crystal, space group, case, theory, remark, result, experiment
nickel trialuminide (NiAl₃), "C2/m, No. 12", -, WC, -, density of states within about 0.4 eV of the Fermi energy 0.354 states/eV per atom, -
cadmium telluride (CdTe), -, "(110) facet, 9.3 Å film", LAK, -, ionization energy 5.54 eV, ionisation energy 5.8 eV ((110) face)
rock-salt ZrN, Fm-3m, -, TPSS, -, density of states within about 0.4 eV of the Fermi energy 0.321 states/eV per atom, -
rutile MnF2, P42/mnm, "neutral H interstitial, 24-atom cell", DFT (r2SCAN), doubtful: the cell's symmetry or starting geometry may have kept it from a lower structure, net spin magnetisation per cell 0.041 μ_B, -
manganese distannide (MnSn₂), "I4/mcm, No. 140", "(101) facet, 10.3 Å film", DFT (r2SCAN), doubtful: it includes the strain energy of another functional's geometry, surface energy 0.60 J/m², -
ordered Zr₀.₂₅Ti₀.₇₅N, "C2/m, No. 12", -, DFT (r2SCAN), -, atomic volume 10.2 A^3/atom, -
GaInO₃ II (10-10), -, 11.4 Å film, DFT-PBE, -, ionization energy 5.89 eV, -
NaMnO2, P2/c, -, vdW-DF2, -, highest spin moment of any atom 3.430 μ_B, NaMnO2 (C2/m): ordered moment 2.92 μB (for Mn)